Calculated properties

Ba₂La₂MgIr₂O₁₂ (space group R3̄) by HSE06 -> calculated minimum direct energy gap 2.17 eV
Sr3VO5 (space group Pnma) by r2SCAN+U -> calculated minimum direct energy gap 1.12 eV
LiBr (space group P63/mmc) by HSE06 -> calculated minimum direct energy gap 6.29 eV [expt.: LiBr (Fm-3m): band gap = 7.6 eV]
CuTcN₂ (space group P6̄m2) by HSE06 -> calculated minimum direct energy gap 1.13 eV
YIn₃O₆ (space group R3̄) by r²SCAN -> calculated minimum direct energy gap 2.65 eV
BiNi₂TiO₆ (space group R3̄) by r2SCAN+U+rVV10 -> calculated minimum direct energy gap 1.53 eV
lithium rhenate(VII) (space group P6₃mc) by r2SCANh -> calculated minimum direct energy gap 5.83 eV, theoretical density 2.86 g/cm3, energy above the convex hull of competing phases 17 meV/atom [expt.: LiReO4 (P-1): density = 4.81 g/cm³]
Fr2KSb (space group P63/mmc) by HSE06 -> calculated minimum direct energy gap 0.67 eV
Os2HfSi (space group Fm-3m) by HSE06 -> calculated minimum direct energy gap 1.12 eV
KSr₂Ni₂O₆ (space group P1̄) by r2SCANh -> calculated minimum direct energy gap 2.21 eV, theoretical density 5.04 g/cm3, energy above the convex hull of competing phases 41 meV/atom
FeRhO₃ (space group P6₃/mmc) by HSE06 -> calculated minimum direct energy gap 2.26 eV, theoretical density 6.44 g/cm3, energy above the convex hull of competing phases 24 meV/atom
BaNi₃Ir₂O₁₂ (space group P3̄) by r²SCAN -> calculated minimum direct energy gap 0.46 eV
Rb₃NbTe₄ (space group I4̄3m) by HSE06 -> calculated minimum direct energy gap 1.74 eV
CaFe₆O₁₀ (space group P1̄) by r2SCAN+U -> calculated minimum direct energy gap 2.35 eV
SrHf₂O₅ (space group Cmmm) by r²SCAN -> calculated minimum direct energy gap 4.10 eV
B₃P₃N₈ (space group P1̄), no spin by HSE06 -> calculated minimum direct energy gap 5.48 eV, theoretical density 3.45 g/cm3